C7NClF4 (Pca21): calculated and measured properties

Volume
- calculated, r2SCAN+rVV10: 13.2 Å³/atom
- expt.: 14.17 Å³/atom (180 K, diffraction)